Computed values

| formula | space group | functional | volume [Å³ per atom] | experiment |
|---|---|---|---|---|
| ThGeS | #139 | PET-MAD-S 1.6 (machine-learned potential) | 22.4 | volume 22.18 Å³/atom (diffraction) |